Within LAK, Ti2ZrRuN4 [P-6m2] is found to have a N(E) within ~0.2 eV of E_F of 0.767 states/eV per atom.

Within HSE06+D3(BJ), C6H9N3S2 [P21] is found to have a theoretical minimum direct energy gap of 2.765 eV and a reciprocal of the direction-averaged inverse hole effective mass of 2.386 m0.

Ni₃PdPtZr [Cm, no. 8] (Cm configuration, 33% heteroatomic pairs) was studied in HSE06 (remark: doubtful: it includes the strain energy of another functional's geometry), where its E_form equals -0.45 eV atom⁻¹.

Within r2SCAN, CsS₈Sc₅ [C2/m, no. 12] is found to have a volume of 23.2 A^3/atom.

Within HSE12s, Pu2O2S [P-3m1] (+0.8% uniaxial strain along [0001]) is found to have a volume of 18.4 A^3/atom. Measurements on unstrained Pu2O2S (P-3m1) find a volume of 18.13 Å³/atom (diffraction).

Within r2SCAN+rVV10, XeF₂ (xenon difluoride) [I4/mmm, no. 139] is found to have a reciprocal of the direction-averaged inverse hole effective mass of 1.859 m0.

Within rSCAN, KO₆ScTi₂ [P4/mmm, no. 123] (6 GPa) is found to have a theoretical energy gap of 1.82 eV.

Np (neptunium) [Im-3m, no. 229] was studied in r2SCAN, where its volume equals 17.2 A^3/atom. When Np (Pnma) is measured, the volume is 19.22 Å³/atom (diffraction).

Within TM, B₂MoV [Amm2, no. 38] is found to have an E_form of -0.78 eV atom⁻¹.

Ag₂Au₄HgInMg₄ [P2/m, no. 10] was studied in TM, where its N(E) within ~0.4 eV of E_F equals 0.257 states/eV per atom.

CH₃N₃O₂S [P-1, no. 2] was studied in rVV10 (remark: doubtful), where its reciprocal of the direction-averaged inverse hole effective mass equals 4.421 m0.

Within r2SCAN+D3(BJ), SnBr₄ (tin(IV) bromide) [C2/c, no. 15] (8 GPa) is found to have a volume of 26.0 A^3/atom. In the lab, SnBr4 (P21/c) at ambient pressure shows a volume of 38.96 Å³/atom (diffraction).

Within TASK, B₃In₂N₅ [I-4m2, no. 119] (8 GPa) (remark: doubtful) is found to have a reciprocal of the direction-averaged inverse hole effective mass of 0.540 m0.

Within r2SCAN, Pt₃Se₈Ta [C2/m, no. 12] (ε_[001] = +0.8%, uniaxial) is found to have a N(E) within ~0.4 eV of E_F of 0.267 states/eV per atom.

Within HSE06+D3(BJ), PtSe₆SnTi [P3m1, no. 156] (remark: doubtful) is found to have a theoretical minimum direct energy gap of 0.642 eV.

Within PET-OMat-S (machine-learned potential), In₅ScTi₄ [P4/mmm, no. 123] is found to have a volume of 19.8 A^3/atom.

Within r2SCAN, Cd₂Se₃Sn₂Te [P4mm, no. 99] is found to have a N(E) within ~0.2 eV of E_F of 0.102 states/eV per atom.

Within PBEsol, Sn3As4 [P-43m] (at 1 GPa) (remark: without LO-TO splitting) is found to have a maximum zone-center phonon frequency (no LO-TO splitting) of 224 1/cm.

Within HLE16, p-chloranil (C₆Cl₄O₂) (1.5 GPa) (remark: doubtful) is found to have a reciprocal of the direction-averaged inverse hole effective mass of 3.223 m0.

GeHg₃O₄ [P1, no. 1] (ε_biax = +1.5% in the (100) plane, all other strains zero) was studied in r2SCAN+D3(BJ), where its mean nearest-neighbour (NN) spacing equals 1.905 Å, its shortest Ge nearest-neighbour distance equals 1.744 Å and its distance from Ge to its farthest first-shell neighbor equals 1.787 Å.

As₄Pb₂SiSn [I-4, no. 82] was studied in MS0, where its E_form equals 0.11 eV atom⁻¹.

Within PBEsol+DMFT, MnTe₄V₂ [Cm, no. 8] is found to have a largest local d moment surviving at long times in the paramagnet of 3.288 μ_B and a largest instantaneous d-electron local moment of 3.478 μ_B.

Ga₂LaPdSi [I4mm, no. 107] was studied in MN12-L, where its N(E) within ~0.2 eV of E_F equals 0.335 states/eV per atom.

Within PBEsol, Hg₅Mg₃S₇Se [P3m1, no. 156] is found to have an E_form of -0.63 eV atom⁻¹.